PBEsol gives rhombohedral HgGa4As4S (space group R3m) ((10-10) plane strained biaxially by +1.2%) a cell volume per atom of 23.5 A^3/atom.
r2SCAN gives cubic Ag3Cd (space group Pm-3m) a cell volume per atom of 18.0 A^3/atom.
AM05 gives CaSr3Pd (space group I4mm) a cell volume per atom of 42.3 A^3/atom.
HSE06+D3(BJ) predicts that monoclinic C10H4N2S2 (space group P2_1/c) ((010) plane strained biaxially by +3%) has a cell volume per atom of 12.7 A^3/atom. When unstrained C10H4N2S2 (P21/c) is measured, the volume is 12.86 Å³/atom (293 K, diffraction).
rev-vdW-DF2 gives rhombohedral VRe3Te8 (space group R-3m) a cell volume per atom of 24.2 A^3/atom.
r²SCAN+SOC gives monoclinic KRb5Ag2Br4 (space group C2/m) a cell volume per atom of 42.4 A^3/atom.
PET-OMat-S (machine-learned potential) gives Sr2AuSb (space group Fm-3m) a cell volume per atom of 31.1 A^3/atom.
MACE-MPA-0 (machine-learned potential) gives rhombohedral Nb2Mo3 (space group R-3m) a cell volume per atom of 16.6 A^3/atom.
rigid-ion Morse (force field) gives cubic Ba6SnO8 (space group Fm-3m) a cell volume per atom of 20.9 A^3/atom.
r2SCAN predicts that TiSn2O6 (space group P-31m) (P-31m order with 67% unlike pairs) has a cell volume per atom of 11.3 A^3/atom.
rev-vdW-DF2 gives monoclinic VSnS2Se2 (space group Pm) ((100) plane strained biaxially by +1.5%) a cell volume per atom of 22.2 A^3/atom.
SevenNet-l3i5 (machine-learned potential) predicts that trigonal GaAl2P3 (space group P3m1) has a cell volume per atom of 20.8 A^3/atom.
PBEsol predicts that monoclinic MoCrSb4 (space group Cm) ((001) plane strained biaxially by +1.2%) has a cell volume per atom of 20.9 A^3/atom.
Stillinger-Weber (force field) predicts that rhombohedral Zn2SSe (space group R3m) (under 1.5 GPa pressure) has a cell volume per atom of 21.1 A^3/atom.
MACE-MPA-0 (machine-learned potential) gives hexagonal Cu6In2BiSb (space group P-6m2) a cell volume per atom of 18.5 A^3/atom.
PET-OMat-S (machine-learned potential) gives KFeSe2 (space group C2/c) a cell volume per atom of 27.9 A^3/atom.
PBEsol gives Ga6AsP5 (space group C222) a cell volume per atom of 20.5 A^3/atom.
PBEsol predicts that monoclinic Al3GaBP5 (space group Cm) (+1% uniaxial strain parallel to [001]) has a cell volume per atom of 18.5 A^3/atom.
PBEsol gives monoclinic MgV5O12 (space group C2) (-1% uniaxial strain parallel to [100]) a cell volume per atom of 13.2 A^3/atom.
LDA gives trigonal Pb2H3Cl (space group P-3m1) a cell volume per atom of 15.5 A^3/atom.
r²SCAN+D3(BJ) predicts that triclinic In3GaTeSe2S (space group P1) has a cell volume per atom of 29.3 A^3/atom.
r2SCAN predicts that orthorhombic Ta3WAl12 (space group Immm) ((001) plane strained biaxially by +1%) has a cell volume per atom of 15.7 A^3/atom.
PBEsol gives tetragonal V2CrMo3Mn6 (space group I4mm) (under 3 GPa pressure) a cell volume per atom of 11.9 A^3/atom.
r2SCAN gives cubic PuB12 (space group Fm-3m) (+1% uniaxial strain parallel to [001]) a cell volume per atom of 8.1 A^3/atom.
PBEsol predicts that monoclinic KCN (space group Cc) (under 0.5 GPa pressure) has a cell volume per atom of 21.5 A^3/atom.
LDA gives rock salt YN a cell volume per atom of 13.9 A^3/atom. Experimentally, it has a volume of 14.50 Å³/atom (diffraction).
r2SCAN predicts that tetragonal UCo2Ge2 (space group I4/mmm) (remark: doubtful) has a cell volume per atom of 16.0 A^3/atom. Experiment gives it a volume of 15.81 Å³/atom (diffraction).
r2SCAN gives Ag3AsS4 (space group Pmn21) a cell volume per atom of 22.5 A^3/atom. Experimentally, Ag3AsS4 (Pmn21) has a volume of 22.33 Å³/atom (diffraction).
r2SCAN predicts that rhombohedral Rb3K2AuSb2 (space group R-3m) has a cell volume per atom of 38.8 A^3/atom.
optPBE-vdW predicts that orthorhombic Ti6NbAl5 (space group Cmmm) has a cell volume per atom of 16.5 A^3/atom.
r2SCAN predicts that tetragonal AgCuCdSiTe4 (space group I-4) ((001) plane strained biaxially by +1.6%) has a cell volume per atom of 30.0 A^3/atom.
HSE12 predicts that orthorhombic Cd5MnPt6 (space group Immm) has a cell volume per atom of 16.8 A^3/atom.